Calculated properties

crystal  symmetry  system  functional  remark  result  experimental value
TaCuSi  No. 62  (101) face  DFT-r2SCAN  -  work function 4.88 eV  -
CuMgAuO2  Cccm  -  DFT-r2SCAN  -  calculated band gap 1.05 eV  -
ordered Cs0.875Li0.125Sn  No. 205  (100) face  DFT-r2SCAN  perhaps lowered by a distortion  surface energy 0.21 J/m2  -
CsInCl3  Fm-3m  -  HSEsol  -  calculated band gap 2.18 eV  CsInCl3 (charge-ordered distorted double perovskite, I4/m): optical gap 2.9 eV (300 K, optical absorbance in diamond anvil cell)
Mg5SiP2  C2/m  -  r2SCAN+rVV10  -  formation energy -0.54 eV/atom  -
Fe2Pd3Pt3  No. 166  -  DFT-r2SCAN  -  net magnetic moment 1.16 μB/atom  -
AgCuPtS2  No. 11  -  r2SCAN+rVV10  -  calculated band gap 0.25 eV  -
AlSbSiO6  P3  -  DFT-r2SCAN  -  formation energy -2.48 eV/atom  -
Cu2C  R-3m  -  DFT-r2SCAN  -  density 6.58 g/cm³; energy above competing phases 175 meV/atom; cohesive energy 4.96 eV/atom; states at Fermi level 0.22 per eV per atom  -
Bi  No. 191  -  r2SCAN+rVV10  -  volume 32.6 Å³/atom  Bi (R-3m): volume 35.39 Å³/atom (diffraction)
AlMo4N5  No. 6  -  DFT-r2SCAN  -  volume 9.7 Å³/atom  -
BiRuO4  No. 15  -  DFT-HSE06  -  calculated least direct gap 1.53 eV; density 8.30 g/cm³; energy above competing phases 7 meV/atom  -
TiCoZnSb2  No. 31  -  r2SCAN+rVV10  -  formation energy -0.35 eV/atom  -
ordered InTe0.5Se2.5  No. 164  -  r2SCAN+rVV10  -  net magnetic moment 0.00 μB/atom  -
MnNbN  No. 129  -  DFT-r2SCAN  -  bulk modulus 202 GPa  -
Ba4CuN3  P21/c  -  r2SCAN+rVV10  -  formation energy -0.56 eV/atom  -
LaF3  No. 176  -  DD-RSH-CAM with spin-orbit coupling  -  calculated excess of the least direct gap over the band gap by DD-RSH-CAM 0.00 eV  -
Ca3TiO4  No. 2  -  r2SCAN+U  the magnetic order is undecided  largest atomic moment 1.31 μB; magnetisation 0.08 T; lead of parallel spins over the best other order -24 meV per magnetic atom  -
NaCoH4  No. 63  -  DFT-r2SCAN  -  mass that it can give off as H2 4.69 %  -
tetragonal garnet CaGeO3  -  -  DFT-r2SCAN  -  bulk modulus 129 GPa  bulk modulus 124 GPa (garnet)
SbSiSe4  No. 2  spin-restricted  r2SCAN+rVV10  -  density 4.30 g/cm³; cohesive energy 3.40 eV/atom  -
SrBiMnFeO5  No. 129  -  DFT-r2SCAN  -  density 6.86 g/cm³; cohesive energy 4.84 eV/atom  -
TiMo  No. 221  (110) face  DFT-r2SCAN  -  work function 4.61 eV  -
ScZr3N5  No. 194  -  DFT-r2SCAN  -  density 4.99 g/cm³; energy above competing phases 256 meV/atom; cohesive energy 6.64 eV/atom  -